## MgScSe2 [P-3m1, #164], neutral Se self-interstitial, 36-atom supercell, referenced to the pure elements
OFR2 results
remark: doubtful: it includes the strain energy of another functional's geometry
defect formation enthalpy ΔHf: 0.90 eV

## La6RhCo2 [P-31m], (11-20) surface, 3.5 Å film
HISS results
computed Eg: 0.00 eV

## Au2ZnAl2(010) surface [Pmmn, #59], film thickness 6.5 Å
DFT-r2SCAN results
remark: doubtful
E_vac − EF: 4.51 eV

## W2MoSiC4 [P3m1], (11-20) surface, 4.7 Å film
DFT-HSE06 results
remark: doubtful: this k-mesh is coarse for a metal
valence band maximum below the vacuum level: 4.85 eV

## FeCoNi3(11-20) surface [R3m, #160], film thickness 6.1 Å
DFT-r2SCAN results
net magnetization: 1.45 μB per atom

## MnAgZn(110) surface [P4/nmm, #129], film thickness 7.9 Å
r2SCAN+rVV10 results
electronic density of states near the Fermi level (within about 0.2 eV): 0.792 states/eV per atom

## calcium tungstate [I4_1/a, #88], vanadium dopant on a Ca site, substitution level 1/8
WC results
remark: doubtful
computed largest gap near EF: 2.516 eV

## Fe2Mo(10-10) surface [P6_3/mmc, #194], film thickness 12.0 Å
SevenNet-0 (machine-learned potential) results
surface energy σ: 2.31 J m-2

## Ca2Cu2Sn(100) surface [C2/c, #15], film thickness 14.1 Å
DFT-HSE06 results
E_vac − EF: 2.50 eV

## ScSb3Se4Te2 [Cm, #8]
PET-OMat-S+D3(BJ) (machine-learned potential) results
lowest zone-centre optic mode frequency (negative when imaginary): 41.40 cm⁻¹

## Cd2HgO3(10-10) surface [R-3m, #166], film thickness 3.9 Å
DFT-PBEsol results
E_vac − EF: 5.02 eV

## HfGeTe [P4/nmm], (100) surface, 5.8 Å film
DFT-HSE06 results
E_vac − EF: 4.39 eV

## Sr2Ir2InSi [P4mm, #99]
DFT (LDA) results
electronic density of states near the Fermi level (within about 0.4 eV): 0.482 states/eV per atom

## FeCo2NiSe6 [R3, #146]
DFT-HSE06 results
electronic density of states near the Fermi level (within about 0.4 eV): 0.301 states/eV per atom

## PtOF2, Cl dopant on a F site (2-fold site) in a sheet, substitution level 1/16
DFT-HSE06 results
computed largest gap near EF: 2.268 eV
computed occupied-unoccupied gap: 2.268 eV

## TaWMo5 [I4mm, #107]
SG4 results
electronic density of states near the Fermi level (within about 0.4 eV): 0.491 states/eV per atom

## TaMoRu5Co [I4mm, #107]
SevenNet-0 (machine-learned potential) results
V/N: 14.3 Å^3/atom

## La2CoZnBi [P4/mmm, #123], neutral H interstitial, 30-site supercell
DFT-r2SCAN results
electronic density of states near the Fermi level (within about 0.4 eV): 0.345 states/eV per atom

## ZrVAg(100) surface [P4/nmm, #129], film thickness 10.7 Å
DFT-r2SCAN results
E_vac − EF: 3.57 eV

## Au6Cu5In [P2/m, #10]
DFT-r2SCAN results
electronic density of states near the Fermi level (within about 0.4 eV): 0.284 states/eV per atom

## NiCu5Al2 [P4/mmm, #123], neutral Al-site vacancy (next to 8 Cu and 4 Ni), 32-atom supercell, referenced to the pure elements
DFT-HSE06 results
remark: doubtful: it includes the strain energy of another functional's geometry
defect formation enthalpy ΔHf: 2.59 eV

## potassium tetrafluoroargentate(III) [I4/mcm, #140], O dopant on a F site, 3.12% O doping
DFT-HSE06 results
lattice constant a: 6.011 angstrom
unit-cell parameter c: 11.58 angstrom
d_avg (doped site to nearest atom): 1.885 angstrom
relative variation of the volume per atom: 0.510 %

## Cd6S2Se3Te [P31m, #157]
DFT (LDA) results
electron effective mass: 0.06 mₑ

## Nb3Mo2Ru(010) surface [Cmmm, #65], film thickness 6.7 Å
DFT-PBEsol results
E_vac − EF: 4.62 eV

## Ca2MgRh4As3 [P-4m2], Bi substituting for As (4-fold site), 1 in 12
DFT-PBEsol results
substitution energy: 0.09 eV

## SrCaNiZn(11-20) surface [R3m, #160], film thickness 4.2 Å
DFT-r2SCAN results
surface energy σ: 0.66 J m-2

## Ta4NiPt3Si4 [P-43m, #215]
mBEEF results
remark: doubtful: the cell and its end members may not have kept one structure
ΔH_mix relative to TaPtSi (F-43m) and TaNiSi (F-43m): -28.57 meV per atom

## dizirconium silicide [I4/mcm, #140], Cr dopant on a Si site, substitution level 1/8
DFT-PBEsol results
electronic density of states near the Fermi level (within about 0.4 eV): 0.824 states/eV per atom

## HfTiNi2Si2(11-20) surface [R3m, #160], film thickness 4.0 Å
DFT-r2SCAN results
valence band maximum below the vacuum level: 3.96 eV

## YHSe2 [P2_1/m, #11], atomically thin sheet, number of layers: 1
rVV10 results
cleavage energy: 0.32 J m-2

## Sr2Sb [I4/mmm, #139]
PET-MAD-S 1.6 (machine-learned potential) results
V/N: 37.2 Å^3/atom
lab value: volume = 36.29 Å³/atom (diffraction)

## CaRhSn2, (001) film, about 15 Å thick, with Ga for the outermost Sn
DFT-HSE06 results
electronic density of states near the Fermi level (within about 0.2 eV): 0.323 states/eV per atom